Calculations on a 2D slab of SbVC$_{2}$ [R3m] (N = 3 layers) with PBE+D3(BJ) (remark: doubtful) yield an electron affinity of 5.59 eV.
With PBE, we obtain for a (010)-cut slab of ordered Ba$_{0.5}$Sr$_{0.5}$ (~13 Å slab cut parallel to {110} of the cubic parent structure, with Ca occupying the outermost Ba sites) a work function of 2.51 eV.
Calculations on C replacing N (C$_{N}$) (next to 2 Hf and 4 Ti) in ordered Hf$_{0.5}$Ti$_{0.5}$N [P4/mmm] (25% C doping) with PBEsol yield a lattice constant a of 3.098 Å, a lattice constant c of 4.418 Å, a mean distance from the doped site to its 6 nearest neighbours of 2.195 Å and a change in volume per atom of 1.497 %.
With PBEsol, we obtain for ordered RbAuI$_{0.5}$Cl$_{2.5}$ [P1] a formation energy of -1.03 eV per atom.
With PET-OMat-S (machine-learned potential), we obtain for HfZrNi2Sn2 [R3m] a lowest optical phonon at the zone centre (negative if imaginary) of 111.3 cm⁻¹.
With PBEsol, we obtain for La replacing Ce (La$_{Ce}$) in cubic CeO$_{2}$ (25% La doping) a theoretical gap between filled and empty levels of 0.000 eV.
With PBEsol, we obtain for a (11-20)-cut slab of TiN (slab thickness of about 7 Å) a magnetic moment of 0.10 μB per atom.
With HSE06, we obtain for the (110) zinc-blende Si$_{0.5}$Ge$_{0.5}$ surface (hydrogen-terminated film, 5.9 Å thick) a theoretical band gap of 2.30 eV. Measurements on Si0.5Ge0.5 (alloy, amorphous) find an optical gap of 1.43 eV (film, hydrogenated a-Si,Ge:H, about 50 at.% Ge, magnetron sputtered, Tauc plot).
Calculations on HfAl [P-6m2] with PBEsol yield a volume of 19.0 Å³ per atom.
With optB88-vdW, we obtain for ordered W$_{0.5}$Mo$_{0.5}$Se$_{2}$ [Pmma] a theoretical band gap of 0.91 eV. In experiments on W0.5Mo0.5Se2 (monolayer, P63/mmc), the optical gap is 1.57 eV (monolayer, 300 K, photoluminescence).
With PBE, we obtain for a neutral Ga interstitial in GaNb4Se8 [F-43m] (26-atom cell) a largest shift of a host atom of 0.287 Å.
With vdW-DF-cx, we obtain for the (11-20) surface of In5P4Sb [R3m] (8.5 Å film) an ionization energy of 4.92 eV.
With LDA, we obtain for a neutral H interstitial in In2AlN3 [Cmc21] (24-atom cell) a theoretical widest gap near the Fermi level of 0.521 eV and a theoretical gap between filled and empty levels of 0.000 eV.
Calculations on ZrNb$_{2}$ [Fd-3m] with PBEsol yield a density of states within about 0.4 eV of the Fermi level of 1.541 states/eV per atom.
With r2SCAN, we obtain for the neutral Te self-interstitial (Te$_{i}$) in ordered Cd$_{0.5}$Zn$_{0.5}$Te [R3m] (cell size N$_{atoms}$ = 28) a largest shift of a host atom of 1.355 Å.
Calculations on Cl replacing Se (Cl$_{Se}$) (site 3 of 4) in TiSnSe$_{4}$ [P3m1] (1 out of 16) with LDA (remark: doubtful) yield a net spin moment of the cell of 0.481 μB and a largest spin moment on one atom of 0.113 μB.
Calculations on C replacing P (C$_{P}$) (next to 3 Ga and 1 In) in CuPt-ordered In$_{0.5}$Ga$_{0.5}$P [R3m] (biaxial ε$_{∥}$ = +1.5% in (0001) ({111} in cubic indices), 1/14 substitution) with PBE yield a theoretical widest gap near the Fermi level of 0.435 eV and a theoretical gap between filled and empty levels of 0.000 eV. Measurements on undoped In0.5Ga0.5P (CuPt-ordered, R3m) find a band gap of 1.8 eV (298 K, approximate, spontaneously ordered sample).
Calculations on Bi substituting for W in WMoS2Te2 [P3m1] (1 in 4) with rev-vdW-DF2 (remark: doubtful) yield a lattice constant c of 13.30 Å.
With PBE+D3(BJ), we obtain for the (11-20) ordered In$_{0.5}$Ga$_{0.5}$P$_{0.5}$As$_{0.5}$ surface [R3m] (12.4 Å thin film) an ionization energy of 5.06 eV.
Calculations on the (11-20) surface of PbMgSeTe [R3m] (4.3 Å film) with PBE yield an ionization energy of 5.19 eV.
Calculations on the (001) surface of rock-salt HfN [Fm-3m] (15.9 Å film) with PBE yield a mean distance to the nearest neighbour of 2.234 Å, a distance between the film's outermost nuclei of 13.78 Å and a shortest distance between two atoms of 2.148 Å.
With r²SCAN+D3(BJ), we obtain for the (110) β-SiC surface (hydrogen-terminated film, 13.9 Å thick) an electron affinity of 3.22 eV.
Calculations on a (100)-cut slab of SiO$_{2}$ (thickness ≈ 8 Å, S substituted for the outermost O) with PBE yield a mean distance to the nearest neighbour of 1.740 Å, a height between the outermost atoms of 5.394 Å and a distance from a replaced site to the nearest atom of the rest of the film of 2.076 Å.
Calculations on S replacing F (S$_{F}$) in CaF$_{2}$ [Fm-3m] (1 out of 16) with SevenNet-l3i5 (machine-learned potential) (remark: doubtful) yield a substitution energy of 6.65 eV.